Within r²SCAN, alpha-Si3N4 (P31c) is found to have a density of 3.19 g cm⁻³, a decomposition energy (negative if stable) of -497 meV per atom and an E<sub>coh</sub> per atom of 6.02 eV atom⁻¹. Measurements on it find a density of 3.2 g/cm³ (α, 300 K) and a cohesive energy of 3993.2 kJ/mol (α). CuPt-ordered GaAs<sub>0.5</sub>P<sub>0.5</sub> was studied in HSE, where its calculated smallest direct gap equals 1.92 eV and its calculated band gap including spin-orbit coupling equals 1.82 eV. In the lab, GaAs0.5P0.5 (alloy, F-43m) shows a band gap of 2.0 eV (300 K). In the lab, GaAs0.5P0.5 (alloy, F-43m) shows a smallest direct gap of 2.04 eV (polycrystal, 1e+17 carriers per cm³, 300 K, electroreflectance). Sm<sub>2</sub>(CN<sub>2</sub>)<sub>3</sub> (C2/m, monoclinic) was studied in r2SCAN+rVV10, without spin-orbit coupling, averaged at 300 K, over all directions, where its average effective mass of holes equals 1.92 m0. Li2Mn4N3 (P21/c) was studied in r²SCAN, where its shear modulus equals 69 GPa and its modulus of elasticity in tension equals 168 GPa. Within r²SCAN, the alpha-Dy(0001) surface is found to have a γ<sub>surf</sub> of 1.01 J/m^2. Within r2SCAN+U, Ba<sub>2</sub>GdCu<sub>2</sub>CoO<sub>7</sub> (Pmmm, orthorhombic) is found to have an enthalpy of formation of -2.17 eV atom⁻¹. Ti<sub>2</sub>Ge (I4/mmm, tetragonal) was studied in r²SCAN, where its maximum atomic magnetic moment μ<sub>max</sub> equals 0.59 Bohr magnetons, its magnetization equals 0.00 T, its absolute value of the spin polarization at E<sub>F</sub> equals 0.00 % and its energy of the lowest non-ferromagnetic order relative to the ferromagnetic state equals -10 meV per magnetic atom. Within r²SCAN, PdCuZn<sub>3</sub> (I4mm, tetragonal) is found to have an enthalpy of formation of -0.28 eV atom⁻¹. Hg<sub>7</sub>Cd<sub>16</sub>OsSe<sub>16</sub>S<sub>8</sub> (P1, triclinic) was studied in r²SCAN, where its cell volume per atom equals 27.6 Å³ per atom. CaSi2 (I41/amd) was studied in r²SCAN, where its enthalpy of formation equals -0.41 eV atom⁻¹. When CaSi2 (6-layer polytype, R-3m) is measured, the formation enthalpy is -113.4 kJ/mol (powder, 298 K, Knudsen effusion mass spectrometry and microbalance). the Pa<sub>3</sub>Pd<sub>7</sub>P<sub>4</sub>(10-1) surface (C2/m, monoclinic) was studied in r²SCAN, where its γ<sub>surf</sub> equals 1.30 J/m^2. Within RPBE, the Co<sub>3</sub>Si(0001) surface (P6<sub>3</sub>/mmc, hexagonal) is found to have a RPBE adsorption energy of H of -0.50 eV. Within HSE, Rb<sub>2</sub>Cu<sub>2</sub>ThSe<sub>4</sub> (C2/m, monoclinic) is found to have a calculated smallest direct gap of 1.66 eV. Within r2SCAN+rVV10, ZrP<sub>2</sub>O<sub>7</sub> (Pnnm, orthorhombic) is found to have a separation between the STH level and the top of the valence band of 2.40 eV and a self-trapped hole (STH) binding energy of 0.889 eV. Within r²SCAN, K2SmF5 (Pnma) is found to have a density of 4.08 g cm⁻³ and a decomposition energy (negative if stable) of 9 meV per atom. Within r²SCAN, Zr<sub>2</sub>Cu<sub>2</sub>Ga<sub>3</sub> (Cmcm, orthorhombic) is found to have an elongation of the Wulff shape of 1.06, a flatness of the Wulff construction of 1.05, a Wulff area fraction of the main facet family of 31 %, a mean surface energy of the equilibrium morphology of 1.701 J/m^2, a formation energy E<sub>f</sub> of 5 nm NPs of -0.291 eV atom⁻¹ and a Wulff crystal sphericity of 0.96. the RhInSb(111) surface (F-43m, cubic) was studied in r²SCAN, where its adsorption energy of the undissociated H<sub>2</sub>O molecule with the r²SCAN meta-GGA equals -0.27 eV. the MnB<sub>4</sub>(101) surface (Pnnm, orthorhombic) was studied in r²SCAN (remark: on (101), nearest to B), where its r2SCAN activation energy for dissociation of adsorbed H<sub>2</sub>O equals 0.24 eV and its r2SCAN saddle-point energy for H<sub>2</sub>O dissociation equals -0.072 eV. Within r²SCAN, HfTiRu2 (P4/mmm) is found to have a shear modulus of 109 GPa and a modulus of elasticity in tension of 280 GPa. the Sc<sub>3</sub>Si<sub>5</sub>(10-10) surface (P-62m, hexagonal) was studied in GGA-PBEsol, where its γ<sub>surf</sub> equals 1.23 J/m^2. Sc<sub>3</sub>SbO (Pm-3m, cubic) was studied in r2SCAN+rVV10, where its density equals 5.27 g cm⁻³, its decomposition energy (negative if stable) equals 214 meV per atom, its E<sub>coh</sub> per atom equals 5.30 eV atom⁻¹ and its density of states at the Fermi level equals 1.04 per eV per atom. Within r2SCAN+D4, the TiS<sub>5</sub>(041) surface (Cmcm, orthorhombic) is found to have a γ<sub>surf</sub> of 0.23 J/m^2. the LiTiCoSi(110) surface (F-43m, cubic) was studied in r²SCAN, where its adsorption energy of the undissociated H<sub>2</sub> molecule with the r²SCAN meta-GGA equals -0.06 eV. Within r2SCAN+rVV10, the CaSnSe<sub>2</sub>(103) surface (I4<sub>1</sub>/amd, tetragonal) is found to have a γ<sub>surf</sub> of 0.53 J/m^2. Within r2SCAN+rVV10, CsBaNbSe<sub>4</sub> (P2<sub>1</sub>/m, monoclinic) is found to have an incompressibility of 15 GPa. Within r2SCAN+rVV10, against HSE06's band edges, Ge on As's site in SbAsS3 (Pnma) is found to have a depth of the deepest CTL from the closest band edge of 0.88 eV, a donor depth below E<sub>c</sub> of 1.02 eV and a dopant acceptor ionisation energy from the valence-band edge of 0.88 eV. Within r2SCAN+rVV10, SrHgSb (C2/m, monoclinic) is found to have a cell volume per atom of 29.3 Å³ per atom. Th<sub>3</sub>Sn<sub>2</sub>N<sub>2</sub> (C2/m, monoclinic) was studied in r²SCAN, where its density equals 9.14 g cm⁻³, its decomposition energy (negative if stable) equals -47 meV per atom, its E<sub>coh</sub> per atom equals 6.18 eV atom⁻¹ and its density of states at the Fermi level equals 0.16 per eV per atom. Cu<sub>2</sub>InAlTe<sub>4</sub> (I-4, tetragonal) was studied in r2SCAN+rVV10, where its net spin moment equals 0.00 μB/atom. Mg<sub>2</sub>Ge<sub>3</sub>O<sub>8</sub> (P6<sub>3</sub>mc, hexagonal) was studied in HSE06 with spin-orbit coupling where it matters, at 300 K, where its electron density-of-states effective mass (HSE06) equals 0.34 m0. CuHg2BS4 (I-4) was studied in DD-r2SCANH with spin-orbit coupling, where its DD-r2SCANH minimum direct gap minus fundamental gap equals 0.00 eV. The (110) surface of TiWRe2 (Fm-3m) was studied in RPBE, where its RPBE adsorption energy of H equals -0.81 eV, its RPBE adsorption energy of Cl equals -1.64 eV and its difference in energy of adsorption (H minus Cl) at the GGA-RPBE level equals 0.84 eV.